We ran HSE06 on MgCdPb2O6 (space group R3, rhombohedral) and found that its theoretical direct band gap is 1.587 eV. We ran HSE06@PBE on tungsten(IV) oxide (space group P63/mmc, hexagonal) and found that its theoretical direct band gap is 2.194 eV. We ran HSE06 on TiSi2O6 (space group C2, monoclinic) (P = 5 GPa) and found that its theoretical direct band gap is 6.291 eV. When WMo2Si6 (space group C222) (+3% biaxial strain in the (010) plane, other dimensions held) is calculated with rSCAN (remark: doubtful: the gap is so narrow that the bands may be crossed or inverted), the theoretical direct band gap is 0.613 eV. When InGaAl2Sb4 (space group Cm, monoclinic) ([001] axis strained by +1%, remaining dimensions unchanged) is calculated with TPSS, the theoretical direct band gap is 0.495 eV. When CsNbF6 (space group R-3) (-1.5% uniaxial strain along [0001]) is calculated with GLLB-SC, the theoretical direct band gap is 9.132 eV. We ran HSE06@PBE on Ga2SeS (space group P63mc, hexagonal) and found that its theoretical direct band gap is 1.991 eV. We ran GW (G₀W₀@PBE) on NaLi5As2 (space group P3m1, trigonal) and found that its theoretical direct band gap is 2.048 eV. We ran LAK on kesterite Cu2ZnSnSe4 (space group I-4) (-2.25% biaxial strain in the (001) plane, other dimensions held) and found that its theoretical direct band gap is 0.509 eV. In the lab, unstrained Cu2ZnSnSe4 (kesterite, I-4) shows a band gap of 1.05 eV (300 K, direct). When CuTaO3 (space group Cmcm) is calculated with r²SCAN+rVV10 (remark: doubtful: it relaxed to a cell whose proportions differ from the given one's by over 8%), the theoretical direct band gap is 1.383 eV. Measurements on CuTaO3 (R-3c) find a band gap of 2.23 eV (powder, diffuse reflectance). We ran PBE0 on BST 50/50 (space group P4/mmm, tetragonal) ([001] axis strained by +1%, remaining dimensions unchanged) and found that its theoretical direct band gap is 4.199 eV. Measurements on BaSrTi2O6 (alloy, Pm-3m) find a smallest direct gap of 3.96 eV (film, optical transmittance). When Ge2NI (space group Pmn21, orthorhombic) is calculated with HSE06@PBE, the theoretical direct band gap is 1.433 eV. We ran r²SCAN on Ba2ZrS4 (space group I4/mmm, tetragonal) and found that its theoretical direct band gap is 1.055 eV. When Sc2YN3 (space group P-3m1) is calculated with r²SCAN, the theoretical direct band gap is 1.077 eV. We ran HSE06@PBE on Ga2PCl (space group Pmn21, orthorhombic) and found that its theoretical direct band gap is 0.930 eV. When thortveitite-type indium digermanate (space group C2/m, monoclinic) is calculated with GW (G₀W₀@PBE), the theoretical direct band gap is 3.663 eV. Experimentally, it has a band gap of 4.43 eV. We ran PBE on GeSi3O8 (space group C2/m) (-1.5% biaxial strain in the (100) plane) and found that its theoretical direct band gap is 3.869 eV. When zirconium oxide (space group C2/m, monoclinic) is calculated with PBEsol0, the theoretical direct band gap is 7.073 eV. Experimentally, ZrO2 (monoclinic, P21/c) has a smallest direct gap of 5.3 eV (electron energy loss spectroscopy). We ran PBEsol on scandium orthoniobate (space group P21, monoclinic) and found that its theoretical direct band gap is 2.738 eV. When ScNbO4 (monoclinic wolframite-type, P2/c) is measured, the band gap is 4.8 eV (powder, UV-vis diffuse reflectance). When InGaSe2 (space group R3m, rhombohedral) is calculated with PBE+D4, the theoretical direct band gap is 0.310 eV. When SnPbSi2O8 (space group Imm2, orthorhombic) is calculated with PBEsol, the theoretical direct band gap is 1.222 eV. When B2NP (space group P-6m2) is calculated with HSE06, the theoretical direct band gap is 0.855 eV. When a 2D sheet of ZnCdP2S6 is calculated with HSE06, the theoretical direct band gap is 3.587 eV. When half-Heusler titanium cobalt antimonide (biaxially strained by -3% in the (111) plane) is calculated with HSE06, the theoretical direct band gap is 2.523 eV. We ran optB86b-vdW on LaGaSc2O6 (space group R3, rhombohedral) and found that its theoretical direct band gap is 4.341 eV. We ran PBEsol+D3 on BeSe (space group P63/mmc) and found that its theoretical direct band gap is 2.463 eV. In experiments on BeSe (zincblende, F-43m), the smallest direct gap is 5.5 eV (direct gap at zone centre). When strontium titanium oxide (space group Amm2, orthorhombic) is calculated with PBE0, the theoretical direct band gap is 4.537 eV. Experimentally, SrTiO3 (cubic perovskite, Pm-3m) has a smallest direct gap of 3.75 eV. When h-boron nitride (space group P63/mmc, hexagonal) ([11-20] axis strained by +3%, remaining dimensions unchanged) is calculated with LDA, the theoretical direct band gap is 3.259 eV. Measurements on BN (hexagonal (h-BN), P63/mmc) find a smallest direct gap of 6.45 eV (film, doped, 300 K, photocurrent excitation spectroscopy). We ran B3PW91 on Cd4SSeTe2 (space group Pm, monoclinic) and found that its theoretical direct band gap is 1.124 eV. When anti-CdCl2-type cesium monoxide (biaxially strained by -1.2% in the (0001) plane) is calculated with HSE06@PBE, the theoretical direct band gap is 2.950 eV. Experiment gives unstrained Cs2O (R-3m) a smallest direct gap of 2.2 eV (powder, 4.2 K, optical absorption). We ran PBEsol on ScIn2YN4 (space group P3m1) (-3% biaxial strain in the (11-20) plane) and found that its theoretical direct band gap is 0.743 eV. We ran HSE06@PBE on SnSSe (space group Cm) (-1.6% biaxial strain in the (001) plane) and found that its theoretical direct band gap is 1.470 eV.